Simulation summary

| Crystal | Space group | System | measured | Method | Result |
|---|---|---|---|---|---|
| Mo2Ir3Co3 | Pm | +1% uniaxial strain along [100] | - | DFT-PBEsol | density of states within about 0.2 eV of the Fermi level 0.821 states/eV per atom; spin polarisation near the Fermi level 6.71 %; largest spin moment on one atom 0.593 μB; energy relative to the unstrained cell 1.637 meV/atom; uniaxial stress, positive in tension 4.153 GPa |
| α-nitrogen | Pa-3, #205 | starting from the P213 structure | N2 (Pa-3): optical gap = 8.5 eV (film, 6 K, VUV absorption) | r2SCAN+D3(BJ) | calculated smallest direct gap 7.779 eV |
| ScNaTe$_{2}$ | P6$_{3}$/mmc, #194 | - | - | DFT-PBEsol | elastic constant C33 58.53 GPa; elastic constant C44 10.72 GPa; Poisson's ratio (Hill average) 0.296; longitudinal speed of sound in a polycrystal 3.498 km/s; transverse speed of sound in a polycrystal 1.882 km/s; elastic Debye temperature 204.8 K |
| ordered In$_{0.25}$Ga$_{0.5}$Al$_{0.25}$P | I-4, #82 | - | - | DFT-HSE06 | formation energy -0.51 eV per atom |
| PtTiZr$_{2}$Se$_{8}$ | P2/m, #10 | - | - | r2SCAN+D3(BJ) | formation energy -1.16 eV per atom |
| TiAlN2 | R-3m | - | - | DFT-r2SCAN | formation energy -1.62 eV per atom |
| PdNi3 | I4/mmm | - | - | EAM (force field) | shear modulus (Hill average) 61.13 GPa; Young's modulus (Hill average) 162.3 GPa; elastic constant C11 201.5 GPa; elastic constant C12 136.1 GPa; elastic constant C13 133.7 GPa; elastic constant C33 204.4 GPa |
| VRbN$_{2}$ | Fd-3m, #227 | - | - | DFT-r2SCAN | mean electron effective mass 0.26 electron masses |
| Ta$_{2}$AlLuN$_{4}$O$_{2}$ | Fmm2, #42 | - | - | DFT-HSE06 | calculated band gap 0.50 eV |
| Al$_{6}$NP$_{4}$As | P3m1, #156 | - | - | MACE-MPA-0 (machine-learned potential) | shear modulus (Hill average) 36.76 GPa; Young's modulus (Hill average) 97.53 GPa; elastic constant C11 134.2 GPa; elastic constant C12 71.07 GPa; elastic constant C13 62.15 GPa; elastic constant C33 191.5 GPa |
| Ni5Ag2Sn | I4/mmm | - | - | DFT-HSE06 | calculated band gap 0.00 eV |
| CsMg3ZnPAs2 | Pmm2 | -1.5% biaxial strain in the (010) plane | - | GAM | onset of strong absorption (10 per μm) 2.296 eV; reflectance at 589 nm 32.02 %; refractive index at 589 nm 3.578; extinction coefficient at 589 nm 0.309; refractive index at 193 nm 1.042; extinction coefficient at 193 nm 1.913 |
| Ge$_{3}$Si$_{2}$C | P3m1, #156 | - | - | DFT-r2SCAN | lattice constant a 3.693 Å; lattice constant c 18.49 Å; density 4.350 g/cm³; mean distance to the nearest neighbour 2.189 Å; shortest distance from Si to its first shell of neighbours 1.920 Å; longest distance from Si to its first shell of neighbours 2.416 Å |
| Pd3Si4 | C2/m | - | - | MS-B86bl | calculated band gap 0.00 eV |
| ordered Ge$_{0.8}$Si$_{0.2}$C | R3m, #160 | - | - | r2SCAN+rVV10 | volume 12.6 Å³ per atom |
| gamma-titanium aluminide | - | -1% strain applied along the [001] axis | - | DFT-PBEsol | density of states within about 0.2 eV of the Fermi level 0.910 states/eV per atom; mean Fermi velocity 3.662 10⁵ m/s; energy relative to the unstrained cell 0.562 meV/atom; uniaxial stress, positive in tension -1.193 GPa |